Calculated properties

r2SCAN+rVV10 gives Re2AgB3 in P-3m1 a ΔHf of -0.33 eV atom⁻¹. HSE06 predicts that Li2YScC2 in R3m (temperature: 300) has a lattice thermal cond. κ_latt ∥ c (T = 300 K, HSE06, Boltzmann eq.) of 16.59 W/(m·K) and an increase in lattice thermal conductivity on isotopic purification at 300 K (HSE06) of 1.0 %. r2SCAN predicts that Lu2S3 in R-3c has a ρ_calc of 6.21 g/cc, an energy relative to competing phases of 14 meV atom⁻¹ and a cohesive energy per atom of 5.79 eV atom⁻¹. In the lab, it shows a density of 6.26 g/cm³ (rhombohedral, 298 K). r2SCAN predicts that TiSnO3 in I4/m has a ΔHf of -2.51 eV atom⁻¹. r2SCAN+rVV10 gives RbPrZnS3 in Pnma a shear modulus μ of 24 GPa and a tensile modulus of 61 GPa. r2SCAN+rVV10 predicts that As2SeS2 in C2/c has a volume per atom of 25.9 Å³ per atom. r2SCAN predicts that BiSb3 in P2/m has a shear modulus μ of 19 GPa and a tensile modulus of 47 GPa. r2SCAN gives ordered LiSr0.5Ca0.5CuSiS4 in P1 an optical permittivity ε_opt of 5.05, a lowest Γ-point optical vibrational wavenumber of 55 cm^-1 and an ω_max(Γ) with LO–TO splitting of 576 cm^-1. DD-RSH-CAM gives Ti6O9(BO3)N in P-6 a computed Eg^dir − Eg (DD-RSH-CAM) of 0.32 eV. r2SCAN predicts that a (11-2)-oriented surface of ordered Hg0.25Cd0.75Sb0.75As0.5P0.75 in P2_1 (remark: may be polar) has an E_surf of 0.49 J/m^2. r2SCAN+rVV10 gives BiAl2S4 in P4/nnc a magnetization M of 0.00 μB/atom. r2SCAN+U gives Ac2CuO4 in I4/mmm an incompressibility of 151 GPa. r2SCAN predicts that the (100) surface of OsPtAl2 in P4/mmm has an E_surf of 2.23 J/m^2. r2SCAN predicts that Ti2Fe2Ir2ZnSi in R-3m has a magnetization M of 0.00 μB/atom. r2SCAN+U gives Mg2MnF6 in P4_2/mnm a computed minimum vertical gap between the valence and conduction bands of 4.60 eV. r2SCAN predicts that Ba2Nb5O9 in P4/mmm has a volume per atom of 13.4 Å³ per atom. In the lab, it shows a volume of 13.29 Å³/atom (diffraction). r2SCAN+rVV10 predicts that GaAl2As3 in P6_3mc has a shear modulus μ of 45 GPa and a tensile modulus of 113 GPa. Boltzmann equation in r2SCAN gives ZnAl2SiAs4 in I-42m (temperature: 300, grain: 20) a directionally averaged lattice thermal conductivity κL at 300 K from the r2SCAN phonon BTE of 30.66 W/(m·K), a smallest principal value of the lattice thermal conductivity tensor at 300 K from the Boltzmann transport equation with r²SCAN of 30.63 W/(m·K), a highest-to-lowest directional ratio of lattice thermal conductivity κl at 300 K obtained by solving the BTE with r2SCAN force constants of 1.00, an average frequency-normalised phonon linewidth at 300 K (Boltzmann transport, r2SCAN) of 0.41 %, a Wigner coherence term as a fraction of the total lattice thermal conductivity at 300 K (r2SCAN, Boltzmann transport) of 0.31 % and a direction-averaged κL (r2SCAN, 300 K, 20 nm grains) of 4.1 W/(m·K). r2SCAN gives CaY6O6N2 in Fm-3m an incompressibility of 150 GPa. r2SCAN+U predicts that TiV2O7 in C2 has a volume per atom of 14.2 Å³ per atom. GW (G0W0@HSE06) predicts that BaSrHgGe in F-43m (start: HSE06) has a computed band-gap energy of 0.24 eV. phonons alone in PBEsol, with the spins held in order, at 300 K gives Fe8Co2Ga in C2/m an electron MFP for e-ph scattering ℓe-ph(300 K) of 15.4 nm and a ρph(300 K) of 12.39 micro-ohm cm. HSE06 gives Se9S in P3_121 a computed minimum vertical gap between the valence and conduction bands of 1.87 eV. r2SCAN+rVV10 predicts that KBa2SrPOTe in Imm2 has a Debye-averaged speed of sound of 2.28 km/s, a max. P-wave velocity VP over all directions of 4.12 km/s, a slowest speed of sound in any crystal direction of 1.67 km/s, a characteristic acoustic impedance of the polycrystalline material of 15.9 MRayl and an amorphous limit of the lattice thermal conductivity at 300 K from the Cahill model of 0.42 W/(m·K).